DFT results

| compound | space group | functional | remark | result | measured |
|---|---|---|---|---|---|
| Tl2TeBr6 | P4/mnc | SCAN | - | unit cell dimension a 7.359 Å; c-axis length 11.085 Å | a = 7.468, c = 10.682 Å (diffraction) |
| SrGa2O4 | P21/c | HSEsol | of the electrons alone, at long wavelengths | RI 1.75; birefringence 0.0376 | - |